Calculated properties

When ScB7N8 (Cm) is calculated with GFN1-xTB (tight binding), the volume is 9 Å³/atom.
When WMo3Se2Te6 (P3m1) (+3% uniaxial strain along [1-100]) is calculated with rev-vdW-DF2, the volume is 25 Å³/atom.
We ran DFT-PBE on MnCoF4 (Cmm2) (-0.8% uniaxial strain along [010]) and found that its volume is 13 Å³/atom.
When Fe2TiV (P4/mmm) (+1% biaxial strain in the (001) plane) is calculated with DFT-PBEsol, the volume is 12 Å³/atom.
When paraelectric lithium metaniobate (at 1.5 GPa) is calculated with PET-OMat-S (machine-learned potential), the volume is 11 Å³/atom. Measurements on LiNbO3 (R-3c) at ambient pressure find a volume of 10.29 Å³/atom (diffraction).
When Hf3N2Zr (Amm2) (+2.4% uniaxial strain along [001]) is calculated with DFT-PBEsol, the volume is 15 Å³/atom.
We ran PET-OMAD-S+D3(BJ) (machine-learned potential) on Ba2NbSbTe6 (P-3m1) (at 1 GPa) and found that its volume is 31 Å³/atom.
When Au2S3Sn (Cc) is calculated with DFT-PBE, the volume is 33 Å³/atom.
We ran DFT-PBE on Al2Ti (Cmmm) (-3.6% biaxial strain in the (001) plane) and found that its volume is 15 Å³/atom. In the lab, unstrained Al2Ti (Cmmm) shows a volume of 16.09 Å³/atom (diffraction).
We ran SevenNet-0+D3(BJ) (machine-learned potential) on KO3RbSn2 (R-3m) (-0.5% biaxial strain in the (0001) plane) and found that its volume is 22 Å³/atom.
When MoNbO8V2 (Cmmm) (+2% biaxial strain in the (100) plane) is calculated with PET-OMat-S (machine-learned potential) (remark: doubtful: it relaxed to a cell whose proportions differ from the given one's by over 8%), the volume is 12 Å³/atom.
When zinc-blende GaN (F-43m) is calculated with DFT (r2SCAN), the volume is 11 Å³/atom. In the lab, GaN (P63mc) shows a volume of 11.52 Å³/atom (diffraction).
When NiPd (Pm-3m) (at 1.5 GPa) is calculated with DFT (r2SCAN), the volume is 13 Å³/atom.
We ran DFT (r2SCAN) on Hf3N2O3 (Cmcm) and found that its volume is 14 Å³/atom.
We ran rigid-ion Morse (force field) on tin(IV) oxide (C2/c) and found that its volume is 17 Å³/atom. Measurements on SnO2 (P42/mnm) find a volume of 11.91 Å³/atom (diffraction).
We ran DFT (r2SCAN) on AgAu3Pd (P3m1) and found that its volume is 19 Å³/atom.